Simulation summary

1. cubic diamond (carbon): PBE0@PBE calculated VBM–CBM gap 5.94 eV; vs experiment: band gap 5.5 eV (diamond, 298 K)
2. orthorhombic lanthanum indate: PBE V/N 14.7 A^3/atom; vs experiment: volume 13.97 Å³/atom (295 K, diffraction)